Calculated properties

Crystal, Space group, Case, Theory, Remark, Atomic volume [Å³ per atom], lab value
Ga2AlAs3, P3m1, -, GFN1-xTB (tight binding), -, 23, -
Sc₂Ge₂Te₅, P3̄m1, -, DFT-LDA, -, 27, -
TiCr₂Ge₆, C222, -, PET-OMat-S (machine-learned potential), -, 15, -
rock salt CaO, -, +2% biaxial strain parallel to (001), WC, -, 14, "unstrained CaO (Fm-3m): volume = 13.95 Å³/atom (298 K, diffraction)"
Ta₃VO₁₀, Pm, at a pressure of 10 GPa, GGA-PBEsol, -, 13, -
GeSc₂SeTe₃, Imm2, -, DFT-LDA, -, 26, -
L10 FePt, -, -, CHGNet 0.3.0 (machine-learned potential), doubtful: it relaxed to a cell whose proportions differ from the given one's by over 8%, 14, volume = 13.70 Å³/atom (diffraction)
TaNbN₂, P6̄m2, uniaxial strain ε = +3.6% along [11̄00], MACE-MPA-0 (machine-learned potential), -, 11, -
Mg3Cd3Cu2O8, Pmm2, -, GGA-PBE, -, 11, -
Ba3MgNb2O9, P-3m1, at 7.5 GPa, r²SCAN, -, 13, Ba3MgNb2O9 (P-3m1) at ambient pressure: volume = 13.64 Å³/atom (diffraction)
PbGeO₂, Cm, -, rev-vdW-DF2, -, 18, -
MgCdZn2S4, Amm2, +3.6% biaxial strain in the (010) plane, GGA-PBEsol, -, 22, -